First-principles data

Crystal	Space group	System	experiment	Theory	Remark	Result
rhombohedral MgZnSe₂	R-3m, #166	-	-	PBE	-	energy of formation -0.80 eV per atom
fluorite-type NbH₂	Fm-3m, #225	+2.4% axial strain along [001] at fixed cross-section	-	PET-OMat-S (machine-learned potential)	-	energy relative to the unstrained cell 3.743 meV/atom; uniaxial stress, positive in tension 6.150 GPa
tetragonal B₂NP	P-4m2, #115	-	-	PBEsol	doubtful: the gap is so narrow that the bands may be inverted	hole mass (harmonic mean over directions) 0.245 m_e
antifluorite Mg₂Sn	-	pressurized to 2 GPa	-	r2SCAN	-	lowest optical phonon at the zone centre (negative if imaginary) 207.7 cm⁻¹
fluorite CdF2	Fm-3m	on the lattice of HgF2	unstrained CdF2 (Fm-3m): smallest direct gap = 8.7 eV	GW (G0W0@PBE)	-	computed smallest direct gap 5.768 eV
orthorhombic TaMo₂	Fmmm, #69	-	-	LDA	-	computed band gap 0.00 eV
tetragonal K₂ZnF₄	I4/mmm, #139	-	-	PBEsol	-	lowest optical phonon at the zone centre (negative if imaginary) 100.4 cm⁻¹
scheelite-type NaO₄I	-	-	-	PBEsol	-	computed band gap 1.85 eV